In the lab, SnS (Fm-3m) shows a volume of 24.39 Å³/atom (diffraction). When rock-salt tin(II) sulfide (Fm$\bar{3}$m, no. 225) is calculated with PET-OMAD-S (machine-learned potential), the volume is 24 Å³/atom. When a neutral cobalt antisite on the silicon site (Co$_\text{Si}$) in CaF2-type cobalt disilicide (24-atom cell, Si-rich) is calculated with revPBE (remark: doubtful: it includes the strain energy of another functional's geometry), the formation energy is 2.1 eV. When a neutral gallium antisite on the aluminum site (Ga$_\text{Al}$) (site 2 of 4) in GaAl$_{4}$Sb$_{5}$ (R3m, no. 160) (40-atom cell) is calculated with DFT-PBEsol, the mean outward shift of the defect site's first shell of neighbours is -0.010 Å and the largest shift of a host atom is 0.013 Å. We ran DFT-PBE on neutral interstitial arsenic (As$_\text{i}$) in In$_{2}$GaP$_{2}$As (Imm2, no. 44) (30-atom cell) (remark: doubtful) and found that its net spin moment of the cell is 0.999 μB. When a (11$\bar{2}$0) slab of CuCrS$_{2}$ (copper chromium disulfide) (R3m, no. 160) (6.9 Å film) is calculated with HSEsol, the electron affinity is 5.0 eV. We ran DFT (LDA) on a gallium-on-copper substitution (Ga$_\text{Cu}$) in CuSnO$_{2}$ (P4mm, no. 99) (12.5% Ga) and found that its density of states within about 0.4 eV of the Fermi level is 0.246 states/eV per atom. When a 2D sheet of Sb$_{2}$Te$_{3}$ (antimony(III) telluride) (R$\bar{3}$m, no. 166) (3 layers) is calculated with WC, the electron affinity is 4.4 eV. When neutral interstitial boron (B$_\text{i}$) in Ti$_{2}$ReB$_{2}$ (P4/mbm, no. 127) (30-atom cell) is calculated with DFT-PBEsol, the density of states within about 0.4 eV of the Fermi level is 0.296 states/eV per atom. When a 2D sheet of WMoTe$_{4}$ (Pmma, no. 51) (2 layers) is calculated with DFT-r2SCAN, the ionization energy is 4.9 eV. When the CdBiS$_{2}$Br (010) surface (C2/m, no. 12) (8.0 Å film) is calculated with DFT-r2SCAN, the electron affinity is 4.1 eV. When BaLi$_{2}$GeSe$_{4}$ (I$\bar{4}$2m, no. 121) is calculated with DFT-PBE, the mean electron effective mass is 0.37 m_e. We ran DFT-r2SCAN on Hf$_{8}$C$_{3}$N$_{5}$ (P$\bar{1}$, no. 2) and found that its density of states within about 0.4 eV of the Fermi level is 0.253 states/eV per atom. We ran DFT (LDA) on a (001) slab of MnTe$_{2}$ (manganese ditelluride) (Pa$\bar{3}$, no. 205) (12.8 Å film) (remark: doubtful: it includes the strain energy of another functional's geometry) and found that its surface energy is 0.7 J/m2. When the (010) surface of ScInS3 (Cm) (7.6 Å film) is calculated with DFT-r2SCAN, the ionization energy is 6.7 eV. When the PbSi$_{5}$C$_{6}$ (10$\bar{1}$0) surface (P31m, no. 157) (9.6 Å film) is calculated with DFT (LDA), the electron affinity is 4.6 eV. We ran DFT-r2SCAN on a (11$\bar{2}$0)-oriented slab of InGaNAs (about 7 Å thick (on the ordered crystal's own axes), with P for the outermost As) and found that its calculated smallest direct gap is 0.448 eV. When a 2D sheet of W$_{2}$Se$_{3}$S (Cm, no. 8) (2 layers) is calculated with PBE+D3(BJ) (remark: doubtful), the electron affinity is 4.1 eV. When the (10-10) surface of LiCl (P63mc) (13.6 Å film) is calculated with DFT-r2SCAN, the electron affinity is 1.4 eV. We ran DFT (LDA) on TaInPI (P3m1, no. 156) and found that its density of states within about 0.2 eV of the Fermi level is 0.570 states/eV per atom and its mean Fermi velocity is 2.607 10⁵ m/s. We ran DFT-PBEsol on a (010) slab of Si$_{2}$C (disilicon carbide) (C222$_{1}$, no. 20) (11.0 Å film) (remark: doubtful: it includes the strain energy of another functional's geometry) and found that its surface energy is 1.6 J/m2. Experiment gives MoTe2 (P63/mmc) an ionisation energy of 4.9 eV ((0001) face, photoemission). When a 2D sheet of hexagonal molybdenum ditelluride (2 layers) is calculated with DFT-r2SCAN, the ionization energy is 5.0 eV. When a manganese-on-iron substitution (Mn$_\text{Fe}$) in InFeO$_{3}$ (R32, no. 155) (1 in 8) is calculated with DFT-PBE, the lattice constant a is 5.343 Å, the lattice constant c is 14.26 Å, the mean distance from the doped site to its 6 nearest neighbours is 2.004 Å and the change in volume per atom is -0.171 %. We ran PBE+D3 on a mercury-on-gallium substitution (Hg$_\text{Ga}$) in In$_{2}$GaAlSb$_{4}$ (P1, no. 1) (1 in 4) and found that its calculated gap between filled and empty levels is 0.000 eV. When a 2D sheet of r-boron nitride (4 layers) is calculated with non-SCC DFTB+LJ (tight binding), the mean electron effective mass is 0.54 m_e.